DFT results

| Compound | Space group | System | Functional | Calculated E_g [eV] | experimental value |
|---|---|---|---|---|---|
| ordered Ga0.75Al0.25N | R-3m, #166 | fixed Sc3AlN4 cell | B3LYP+D3(BJ)-ATM | 1.69 | Ga0.75Al0.25N (alloy, P63mc): band gap = 3.95 eV (film, 106 nm, 300 K, spectroscopic ellipsometry) |
| cubic perovskite cesium magnesium fluoride | - | - | DFT-PBE | 6.71 | - |
| Sn3S2Se | C2/m | +2% uniaxial strain along [001] | optB88-vdW | 0.32 | - |
| Li2ClF | P4/mmm, #123 | uniaxially strained by +3% along [100], zero transverse strain | DFT-PBE | 6.51 | - |